First-principles data

trigonal Ga2AlAs3 (P3m1) / r²SCAN+D4 / mean atomic volume: 22.6 Å³/atom
trigonal ordered Ga0.5Al0.5Sb (P3m1) / DFT (PBEsol) / mean atomic volume: 28.8 Å³/atom
hexagonal Cd2Ag3In3 (P-6m2) / PET-MAD-S 1.6 (machine-learned potential) / mean atomic volume: 20.8 Å³/atom
rhombohedral ordered AlP0.5Sb0.5 (R3m) / DFT-LDA / mean atomic volume: 24.3 Å³/atom
orthorhombic ordered In0.5Ga0.5Se0.5Te0.5 (Ima2) / DFT (PBEsol) / mean atomic volume: 26.6 Å³/atom
hexagonal La2PtCdGe2 (P-6m2) / DFT (PBE) / mean atomic volume: 24.9 Å³/atom
orthorhombic ordered Ga0.25Al0.75As0.75Sb0.25 (Pmm2) / GFN1-xTB (tight binding) / mean atomic volume: 23.1 Å³/atom
rhombohedral FePd (R-3m), -3% biaxial strain in the (0001) plane / DFT (PBEsol) / mean atomic volume: 12.8 Å³/atom
h-ScN (P6_3/mmc) / PW91 / mean atomic volume: 13.6 Å³/atom; vs expt.: ScN (Fm-3m): volume = 11.39 Å³/atom (diffraction)
hexagonal WSnSe4 (P-6m2) / PBE+D3(BJ) / mean atomic volume: 22.3 Å³/atom
tetragonal WP (I4_1md), +3% uniaxial strain along [100] / SevenNet-0 (machine-learned potential) / mean atomic volume: 14.6 Å³/atom; vs expt.: unstrained WP (Pnma): volume = 14.39 Å³/atom (diffraction)
rhombohedral CoZnOTe (R3m), +0.5% biaxial strain in the (0001) plane / SevenNet-l3i5 (machine-learned potential) / mean atomic volume: 16.3 Å³/atom
tetragonal Fe2CoAu (P4/mmm), -4.5% biaxial strain in the (110) plane / EAM (force field) / mean atomic volume: 11.8 Å³/atom
tetragonal GeBiSbSe4 (I-4m2) / r2SCAN meta-GGA / mean atomic volume: 27.0 Å³/atom
tetragonal RuNiSi4 (P4/mmm) / DFT (PBE) / mean atomic volume: 14.3 Å³/atom
orthorhombic perovskite BaTiO3, -1.5% uniaxial strain along [010] / PET-OMat-S (machine-learned potential) / mean atomic volume: 13.4 Å³/atom; vs expt.: unstrained BaTiO3 (Amm2): volume = 12.87 Å³/atom (diffraction)
monoclinic InB2N2Sb (Cm) / PET-MAD-S 1.6 (machine-learned potential) / mean atomic volume: 16.8 Å³/atom
NaLaHf2O6 (Cmmm) / DFT (PBE) / mean atomic volume: 13.7 Å³/atom
trigonal ordered Ga0.5Al0.5N (P3m1), P3m1 order with 33% unlike pairs / DFT (PBEsol) / mean atomic volume: 10.9 Å³/atom
GaAlNP (Pmm2) / DFT (PBEsol) / mean atomic volume: 15.1 Å³/atom
rock-salt AgBr (Fm-3m), started as rocksalt / DFT (PBEsol) / mean atomic volume: 22.8 Å³/atom; vs expt.: volume = 24.07 Å³/atom (diffraction)
CoCu (P3m1), +0.75% biaxial strain in the (0001) plane / DFT (PBE) / mean atomic volume: 11.5 Å³/atom
Si11C (Cm) / MEAM (force field) / mean atomic volume: 18.4 Å³/atom
cubic YPtSb (F-43m), -2% biaxial strain in the (001) plane / DFT (PBE) / mean atomic volume: 23.6 Å³/atom; vs expt.: unstrained YPtSb (F-43m): volume = 23.05 Å³/atom (diffraction)